Simulation summary

We ran DFT-PBEsol on BeZn3S3Te in P3m1 and found that its calculated band gap is 0.37 eV.
When Pd2Tl3 in P-3m1 (biaxial ε∥ = -2.4%, (10-10) plane) is calculated with TM, the calculated band gap is 0.00 eV.
We ran hybrid DFT (HSE06) on PbGe3Si in Imm2 (-3% uniaxial strain along [010]) and found that its calculated band gap is 0.00 eV.
We ran r²SCAN-L on AgLaY in Cmcm (using the MgLaY cell parameters) and found that its calculated band gap is 0.00 eV.
When Sr3In2As4 in C2/m is calculated with CAM-B3LYP, the calculated band gap is 3.23 eV.
Measurements on Sr2SnO4 (Cmce) at ambient pressure find an optical gap of 4.6 eV (roughly, at an unstated temperature, by optical absorption). We ran hybrid DFT (HSE06) on Sr2SnO4 in P21/m (at 4 GPa) and found that its calculated band gap is 4.26 eV.
When CoBiS in Pmn21 (+2.25% biaxial strain in the (010) plane) is calculated with r²SCAN-L, the calculated band gap is 0.00 eV.
When BeNa2I3Br in Cm is calculated with hybrid DFT (HSE06), the calculated band gap is 4.81 eV.